Relaxed structures from a DFT study of interstitial Ar in GeTe (R3m)

They can include metastable forms and reference structures, such as a clean host or a free molecule. Learned potentials proposed many of the starting structures, and made any amorphous part.

A periodic cell (ArGe25Te25, charge -2), relaxed in r2SCAN+rVV10 with forces of up to 0.14 eV/Å left:
51
Lattice="0 0 -10.8076 10.4285 6.0209 -3.6025 0 -12.0418 -3.6025" pbc="T T T"
Te 10.206 -3.502 -16.739
Te 8.332 -7.143 -16.515
Ge 8.233 -4.916 -14.393
Ge 10.396 -1.203 -14.426
Te 4.192 -9.614 -13.074
Te 2.02 -6.06 -12.977
Te 6.167 -6.037 -12.959
Te 10.411 1.288 -12.958
Te 4.094 -2.443 -12.895
Te 8.389 -2.411 -12.884
Te 6.248 1.246 -12.913
Te 10.164 -6.125 -12.649
Ge 4.151 0.011 -11.16
Ar 1.831 -10.792 -11.062
Ge 8.417 0.039 -11.123
Ge 6.169 -3.698 -10.973
Ge 2.085 -3.539 -11.035
Ge 6.244 3.576 -11.028
Ge 10.419 3.686 -11.026
Ge 10.252 -3.686 -10.891
Ge 4.024 -7.258 -10.708
Te 6.323 -1.154 -9.681
Te 2.074 -1.241 -9.562
Te 8.447 2.485 -9.54
Te 10.374 -1.155 -9.355
Te 8.222 -4.844 -9.325
Te 4.141 -4.716 -9.311
Te 6.041 -8.455 -9.098
Te 2.044 -8.209 -9.068
Ge 4.793 0.079 -7.691
Ge 10.382 -6.016 -7.433
Ge 8.197 -2.39 -7.384
Ge 8.299 4.752 -7.392
Ge 1.987 -6.045 -7.288
Ge 10.423 1.18 -7.322
Ge 6.73 1.625 -7.326
Ge 4.11 -9.583 -7.245
Ge 6.143 -6.004 -7.238
Ge 3.934 -2.412 -7.219
Te 6.164 -3.531 -5.752
Te 1.94 -10.822 -5.664
Te 4.102 -7.104 -5.655
Te 10.273 3.557 -5.658
Te 8.243 0.03 -5.626
Te 1.942 -3.535 -5.54
Te 4.02 -0.028 -5.085
Ge 1.939 -8.454 -3.79
Ge 6.202 -1.176 -3.754
Ge 4.032 -4.848 -3.714
Ge 8.317 2.45 -3.718
Ge 1.962 -1.254 -3.624
